Calculated properties

## Ni7Be (Fm-3m, #225)
phonons alone in PBEsol, with the spins held in order, at 300 K results
electron mean free path due to electron-phonon scattering at 300 K: 33.5 nm
ρ_ph(300 K): 3.33 μΩ-cm

## Fe5SiB2 (I4/mcm, #140)
phonons alone in PBEsol, with the spins held in order, at 300 K results
electron mean free path due to electron-phonon scattering at 300 K: 2.5 nm
ρ_ph(300 K): 69.09 μΩ-cm
experiment: resistivity = 120 μΩ cm (polycrystal, 295 K)

## Co2Pt (Pnma, #62)
phonons alone in PBEsol, with the spins held in order, at 300 K results
electron mean free path due to electron-phonon scattering at 300 K: 35.9 nm
ρ_ph(300 K): 5.15 μΩ-cm

## LaMn7O12 (Im-3)
phonons alone in PBEsol, with the spins held in order, at 300 K results
electron mean free path due to electron-phonon scattering at 300 K: 3.0 nm
ρ_ph(300 K): 80.87 μΩ-cm